Simulation summary

[PBEsol] RhNi3Al4 (space group P4/mmm), (110) surface, 8.2 Å film: E_surf = 1.85 J m⁻²
[LDA] Mg2Sc2Co (space group I4/mmm): density of electronic states g(E) within roughly 0.2 eV on either side of the Fermi level = 0.589 states/eV per atom, DOS spin polarization near EF = -6.55 %, maximum local spin moment = 0.766 μB
[r2SCAN] ZrS₂ (zirconium disulphide) (space group Fd3̄m, #227), (001) facet, film thickness 7.7 Å: valence band maximum below the vacuum level = 6.00 eV [lab value: ZrS2 (P-3m1): ionisation energy 6.9 eV (single crystal, (001) face, photoemission threshold)]
[PBEsol] (101) Ag₅ZrMg₄ surface (space group P4/mmm, #123), film thickness 12.4 Å: work function φ = 3.89 eV
[r2SCAN] FePd9Ag2 (space group P4/mmm), neutral Pd vacancy (site 2 of 4), 24-atom cell, from the pure elements: energy of formation = 1.10 eV
[TASK] CrSeBr (chromium selenide bromide) (space group Pmmn, #59), atomically thin sheet, thickness 1 layer: magnetic moment = 1.00 Bohr magnetons per atom
[PBEsol] Mg4Ni5Sn6 (space group Cm), neutral Mg vacancy (site 3 of 4), 45-atom cell: density of electronic states g(E) within roughly 0.4 eV on either side of the Fermi level = 0.492 states/eV per atom
[LDA] ZnTe (zinc telluride) (space group P6₃mc, #186), (101̄0) facet, film thickness 11.1 Å: calculated band gap Eg = 1.31 eV [lab value: bulk ZnTe (cubic, F-43m): band gap 2.26 eV (300 K)]
[HISS] (100) MnY₂AsO₈ surface (space group I4̄m2, #119), film thickness 3.5 Å: valence band maximum below the vacuum level = 8.20 eV
[r2SCAN+SOC] (110) Ag₅Pt surface (space group P4/mmm, #123), film thickness 4.0 Å (remark: doubtful: it includes the strain energy of another functional's geometry): E_surf = 1.22 J m⁻²
[LDA+U] AmOCl (americium(III) oxychloride) (space group P4/nmm, #129): maximum local spin moment = 5.329 μB
[r2SCAN] Co6GaAl5 (space group Cmmm), neutral Co vacancy (next to 6 Al and 2 Ga), 36-atom cell, from the pure elements: energy of formation = 0.92 eV